| Compound | Space group | Case | Theory | Remark | Result | experiment |
|---|---|---|---|---|---|---|
| CdTiO3 | I4/mcm | - | hybrid DFT (HSE06) | - | mean electron effective mass 0.34 m_e | - |
| NbOCl2 | C2/m | - | hybrid DFT (HSE06) | - | theoretical band gap 1.67 eV | - |
| AuIrNi₆ | P4/mmm | - | PET-OMat-S (machine-learned potential) | - | formation energy 0.04 eV/atom | - |
| NiCoSi | P4/nmm | - | MACE-MPA-0 (machine-learned potential) | - | volume 11.6 Å³/atom | - |
| NdPd2Sn2 | I4/mmm | - | DFT-PBEsol | - | density 8.874 g/cm³; mean distance to the nearest neighbour 2.794 Å; lattice constant a 4.539 Å; lattice constant c 10.80 Å; mean distance from the Sn site to its 5 nearest neighbours 2.652 Å | - |
| C₁₄H₁₀N₄O₄ | P1̄ | at 1 GPa | r²SCAN+D3(BJ) | - | volume 9.5 Å³/atom | C14H10N4O4 (P-1) at ambient pressure: volume 10.53 Å³/atom (298 K, diffraction) |
| MnPd₃Zn₄ | P4/mmm | - | DFT-PBEsol | - | density of states within about 0.2 eV of the Fermi level 0.401 states/eV per atom; spin polarisation near the Fermi level -15.96 %; largest spin moment on one atom 2.924 μB | - |
| Pt₂S₈SnTi | C2/m | -0.8% uniaxial strain along [001] | SCAN | - | theoretical smallest direct gap 0.955 eV | - |
| T′-CuLa₂O₄ | I4/mmm | - | DFT (r2SCAN) | - | formation energy -2.87 eV/atom | - |
| Br₆CrNa₃ | P3̄1c | on the lattice of Na3CrCl6 | DFT-PBEsol | - | theoretical band gap 1.66 eV | - |
| Cu₄MgP₂ | P4₂/mnm | - | DFT (r2SCAN) | doubtful | density of states within about 0.4 eV of the Fermi level 0.125 states/eV per atom | - |
| Cs₃CuPRb₂Sb | R3m | - | LC-ωPBE | - | theoretical smallest direct gap 6.263 eV | - |